Crystal & Symmetry & Case & Functional & Remark & Result & experiment \\
\hline
V2Ru2Co3Pt & Fmmm & - & PBEsol & - & isotropic aggregate VP 6.640 km/s; aggregate shear-wave velocity VS 3.797 km/s; Debye temperature derived from elastic moduli 547.2 K & - \\
Co1 Si2 Ta1 Zr1 & F222 & - & PBEsol & - & calculated band-gap energy 0.00 eV & - \\
Mg2 Pb3 S3 Se2 & R-3m & (10-10) plane strained biaxially by +1% & r2SCAN & - & min. optical phonon freq. at Γ (imag. as negative) 31.75 1/cm & - \\
Al1 Cl6 Mg1 Tl1 & P312 & - & vdW-DF2 & - & arithmetic mean of the Voigt and Reuss shear moduli 9.80 GPa; polycrystalline Young's modulus (Hill) 25.78 GPa; elastic tensor component C11 49.09 GPa; elastic tensor component C12 22.00 GPa; elastic tensor component C13 16.43 GPa & - \\
Au1 Sb1 Sr1 & P-6m2 & ε_[11-20] = -1.6%, uniaxial & PBEsol+D3(BJ) & - & electronic density of states near the Fermi level (within about 0.2 eV) 0.213 states/eV per atom & - \\
chalcopyrite CdGeAs2 & - & - & r2SCAN+rVV10 & doubtful: the gap is so narrow that the bands may be crossed or inverted & calculated band-gap energy 0.07 eV & band gap = 0.56 eV (295 K, infrared transmission) \\
chalcopyrite CuInS2 & - & (001) plane strained biaxially by +2% & PBEsol & without LO-TO splitting & maximum zone-center phonon frequency (no LO-TO splitting) 311 1/cm & unstrained CuInS2 (I-42d): highest zone-centre phonon = 328 cm⁻¹ (infrared spectroscopy) \\
Fe2 In1 Pb1 & Imm2 & - & PBEsol & - & total magnetic moment per atom 0.94 Bohr magnetons per atom & - \\
Ag1 Li1 O1 & F-43m & - & HISS & - & average volume per atom 12.6 Å^3/atom & - \\
S2 Se1 Te1 Zn4 & R3m & - & PBEsol & - & min. optical phonon freq. at Γ (imag. as negative) 44.30 1/cm & - \\
Ag1 As1 Be1 & P63/mmc & - & BEEF-vdW & - & min. optical phonon freq. at Γ (imag. as negative) -44.29 1/cm & - \\
Bi1 Br1 Ca2 & R-3m & ε_[0001] = -1%, uniaxial & PBEsol & - & min. optical phonon freq. at Γ (imag. as negative) 46.88 1/cm & - \\